First-principles data

When hexagonal β-CuCNS (+1.12% shear strain between [0001] and [11-20]) is calculated with HSE06+BSE, the refractive index at 589 nm with excitons is 2.320.

When FeCo2Ni (space group I4/mmm, tetragonal) is calculated with PET-OMat-S (machine-learned potential) (remark: without LO-TO splitting), the highest zone-center phonon frequency is 263 cm⁻¹.

We ran r2SCAN on SrSn3Ti4O12 (space group Amm2, orthorhombic) (at 16 GPa) and found that its volume is 11.4 Å³ per atom.

When Cd3HgTe4 (space group Pm-3m, cubic) is calculated with WC, the volume is 27.0 Å³ per atom.

When Ni4CuAgIn6 (space group P2/m, monoclinic) (+0.8% uniaxial strain along [100]) is calculated with PET-MAD-S 1.6 (machine-learned potential), the energy relative to the unstrained cell is 0.425 meV/atom and the uniaxial stress, positive in tension is 0.927 GPa.

When Fe2Co2Pd3 (space group R3m, rhombohedral) (+0.8% biaxial strain in the (0001) plane) is calculated with PBEsol, the strain normal to the (0001) plane is -0.750 %.

When PbSiO4 (space group F-43m, cubic) is calculated with G0W0+BSE, the binding energy of the lowest direct exciton is 1.298 eV, the energy of the lowest bright exciton is 3.587 eV and the refractive index at 589 nm with excitons is 1.575.

We ran PET-OMat-S (machine-learned potential) on Cu3SbSe4 (space group I-42m, tetragonal) and found that its volume is 23.3 Å³ per atom. Experiment gives it a volume of 22.59 Å³/atom (diffraction).

When Y2CoNi4Ge3 (space group P-4m2, tetragonal) is calculated with PBEsol, the lattice constant a is 3.954 Å, the lattice constant c is 9.663 Å, the density is 7.579 g/cm³ and the mean distance to the nearest neighbour is 2.469 Å.

When Ge7Si6C (space group R3m, rhombohedral) (at 4 GPa) is calculated with r2SCAN, the lattice constant a is 3.779 Å, the lattice constant c is 65.02 Å, the density is 4.267 g/cm³, the mean distance to the nearest neighbour is 2.268 Å, the shortest distance from C to its first shell of neighbours is 1.888 Å and the longest distance from C to its first shell of neighbours is 1.888 Å.

We ran LDA on PtGe2SeTe2 (space group Imm2, orthorhombic) and found that its density of states within about 0.2 eV of the Fermi level is 0.282 states/eV per atom.

When SiP2O7 (space group P63/m, hexagonal) (+1% biaxial strain in the (0001) plane) is calculated with PBEsol (remark: doubtful), the hole mass (harmonic mean over directions) is 1.834 m_e.